Simulation summary

Crystal; Space group; Case; experimental value; Theory; Remark; Result
TaCrN2; P-6; -; -; DFT-LDA; -; net moment 0.25 μB/atom
Ni3Au3Sn2; Pm; (001) biaxial strain, ε = +0.5%; -; GGA-PBEsol; doubtful: the average over energy may be far from the value at the Fermi level itself, and can even change the other way; density of states within about 0.2 eV of the Fermi level 0.516 states/eV per atom
TaWC2; P4/mmm; -; -; GGA-PBE; -; volume 10.9 Å³/atom
KMgNiF6; Imma; -; -; r²SCAN; -; net moment 0.00 μB/atom
As2AlB3N6; P3m1; -; -; r2SCAN+D3(BJ); -; volume 10.7 Å³/atom
GeSb2S4; R3m; (0001) in-plane biaxial strain of -2.4%, no out-of-plane cell relaxation; -; rev-vdW-DF2; -; "mean distance to the nearest neighbour 2.636 Å; shortest distance from S to its first shell of neighbours 2.495 Å; longest distance from S to its first shell of neighbours 2.887 Å"
Al2PAs; F-43m; -; -; PET-OMAD-S (machine-learned potential); -; bulk modulus 76 GPa
cubic hafnium vanadate; Pa-3; (111) biaxial strain, ε = +2.4%; -; HSE; -; calculated band gap 3.96 eV
SnTiO3; Amm2; on the lattice of GeTiO3; unstrained SnTiO3 (R-3): band gap = 1.82 eV (powder, diffuse reflectance); PBE0; -; calculated band gap 2.78 eV
ordered GeS0.5Te0.5; Pm; [001]–[010] shear strain: +4.5%; -; GGA-PBEsol; -; "mean distance to the nearest neighbour 2.546 Å; shortest distance from S to its first shell of neighbours 2.427 Å; longest distance from S to its first shell of neighbours 2.575 Å"
Na3Cl2Br; I4/mmm; +3% biaxial strain in the (110) plane; -; HSE06@PBE; -; calculated band gap 5.69 eV
zinc monoxide; Cmc2_1; -; ZnO (P63mc): volume = 11.90 Å³/atom (293 K, diffraction); MACE-MPA-0 (machine-learned potential); -; volume 12.4 Å³/atom
PbSnSSe; R3m; -; -; GGA-PBE; -; energy of formation -0.49 eV/atom
Sc2AlN3; C2/m; -; -; GGA-PBE; -; hole mass (harmonic mean over directions) 0.419 m_e
BaCr2Fe2O7; R32; -; -; r²SCAN; -; net moment 0.00 μB/atom
HgNiO2; R-3m; lattice parameters set to CdNiO2 values; -; GGA-PBEsol; -; "mean distance to the nearest neighbour 2.117 Å; mean distance from the Hg site to its 6 nearest neighbours 2.482 Å"